DFT results

With r²SCAN, we obtain for Fe3Co2B3 (space group I-42m, No. 121) a K0 of 228 GPa.
Calculations on KMgH2(BH4) (space group Cmcm, No. 63) with r²SCAN yield a K0 of 16 GPa.
Calculations on Al13TiO7N9 (space group Pm, No. 6) with r²SCAN yield a K0 of 170 GPa.
Calculations on FeCo3Pt2 (space group P4/mmm, No. 123) with r²SCAN yield a K0 of 220 GPa.
In the lab, C6Cl6 (P21/c) shows a bulk modulus of 8.4 GPa (experimental value quoted from Vaidya and Kennedy 1971). With r2SCAN+rVV10, we obtain for hexachlorobenzene (C6Cl6) a K0 of 13 GPa.
With r²SCAN, we obtain for LiSn4S8 (space group F-43m, No. 216) a K0 of 47 GPa.
With r²SCAN, we obtain for CaOs2Ge2 (space group I4/mmm, No. 139) a K0 of 131 GPa.
With r²SCAN, we obtain for CaHf3N5 (space group Cmcm, No. 63) a K0 of 184 GPa.
With r²SCAN, we obtain for In5Os(BO3)6 (space group P-3, No. 147) a K0 of 183 GPa.
Calculations on Zr6GeBiN2 (space group Pmmn) with GGA-PBEsol yield a K0 of 147 GPa.
With r2SCAN+rVV10, we obtain for Ag2Ga2TeSe3 (space group C2, No. 5) a K0 of 56 GPa.
With r²SCAN, we obtain for Ba2Zn(BO3)2 (space group C2/m, No. 12) a K0 of 68 GPa.